DFT-PBEsol predicts that AgCu3Ga3 (I4mm, no. 107) has a volume of 14.0 Å³ per atom.
vdW-DF-C09 predicts that IrAgPtNiAl4 (Pmmm, no. 47) has a density of states within about 0.2 eV of the Fermi level of 0.324 states/eV per atom.
DFT (LDA) gives Zr2SiGe3 (C2, no. 5) (remark: doubtful: it includes the strain energy of another functional's geometry) a formation energy of -0.63 eV per atom.
Experiment gives FeCo2Si (L2_1, Fm-3m) a saturation moment per atom of 1.5 μB (ordered bulk samples). OFR2 gives FeCo2Si (P4/mmm, no. 123) a net magnetic moment of 1.34 μB per atom.
r2SCAN+D3(BJ) gives HfVSn3S10 (P3m1, no. 156) a net magnetic moment of 0.07 μB per atom.
PBE0@PBE gives ZrGeO4 (R-3m, no. 166) (on the lattice of ZrHfO4) a calculated band gap of 2.98 eV.
PET-MAD-S 1.6 (machine-learned potential) gives Sc2AuAl (P4/mmm, no. 123) (on the lattice of Sc2AuIn) a shear modulus (Hill average) of 33.17 GPa, a Young's modulus (Hill average) of 85.07 GPa, an elastic constant C11 of 100.2 GPa, an elastic constant C12 of 43.24 GPa, an elastic constant C13 of 54.33 GPa and an elastic constant C33 of 82.57 GPa.
SevenNet-l3i5 (machine-learned potential) gives ScMnGa (P4/nmm, no. 129) a bulk modulus of 87 GPa.
DFT-PBEsol predicts that Sc5RhCu4 (P4/mmm, no. 123) has a volume of 16.5 Å³ per atom.
DFT-r2SCAN gives RuWMoO8 (Cm) (-1.5% biaxial strain in the (100) plane) a density of states within about 0.4 eV of the Fermi level of 0.204 states/eV per atom.
MACE-MPA-0 (machine-learned potential) predicts that Nb4Mn4Ni4GaSi3 (P-43m, no. 215) has a bulk modulus of 170 GPa.
rSCAN gives orthorhombic WP a density of states within about 0.2 eV of the Fermi level of 0.401 states/eV per atom.
DFT-PBEsol gives Tm2PdPtAs2 (P-4m2) a net magnetic moment of 0.55 μB per atom.
DFT-PBEsol gives MgZn4SSe4 (R3m, no. 160) (+1.5% biaxial strain in the (10-10) plane, other dimensions held) a hole mass (harmonic mean over directions) of 0.304 m_e, an energy relative to the unstrained cell of 4.170 meV/atom and a mean in-plane stress, positive in tension of 2.082 GPa.
DFT-r2SCAN gives In3Al2P4Sb (R3m) a mean electron effective mass of 0.12 electron masses.
When HfO2 (Pbca) is measured, the volume is 11.04 Å³/atom (diffraction). DFT-PBEsol gives orthorhombic-I HfO2 a volume of 10.8 Å³ per atom.
SCAN+rVV10 gives Rh4Zn3Sn (I4/mmm, no. 139) a density of states within about 0.2 eV of the Fermi level of 0.286 states/eV per atom.
vdW-DF3-opt2 gives VWTi2C4 (R-3m, no. 166) a calculated band gap of 0.00 eV.
DFT-HSE06 predicts that B6P2AsSb3 (P3m1, no. 156) has a calculated band gap of 0.67 eV.
DFT-PBEsol predicts that RuAl2B2 (P4/mbm, no. 127) (remark: without LO-TO splitting) has a highest zone-center phonon frequency of 841 cm⁻¹.
WC gives Mg8TiSi3O16 (Pm, no. 6) (remark: doubtful: it includes the strain energy of another functional's geometry) a formation energy of -3.00 eV per atom.
r2SCAN+rVV10 gives InAl5SbAs5 (Pmm2, no. 25) a calculated band gap of 0.88 eV.
DFT-PBEsol gives Ni2AgCuIn2 (P-6m2, no. 187) a density of states within about 0.2 eV of the Fermi level of 0.486 states/eV per atom.
EAM (force field) predicts that CoNiAl2 (Fm-3m, no. 225) has a shear modulus (Hill average) of 26.99 GPa, a Young's modulus (Hill average) of 75.16 GPa, an elastic constant C11 of 123.2 GPa, an elastic constant C12 of 113.4 GPa, an elastic constant C44 of 68.28 GPa and a Poisson's ratio (Hill average) of 0.393.